NbAgO3 (P4/mbm, No. 127)
functional: DFT-PBE
cell volume per atom: 12.4 Å³/atom
expt.: NbAgO3 (Pbcm): volume 12.15 Å³/atom (292 K, diffraction)

CaPbTi2O6 (Pmm2)
functional: MACE-MPA-0 (machine-learned potential)
cell volume per atom: 13.8 Å³/atom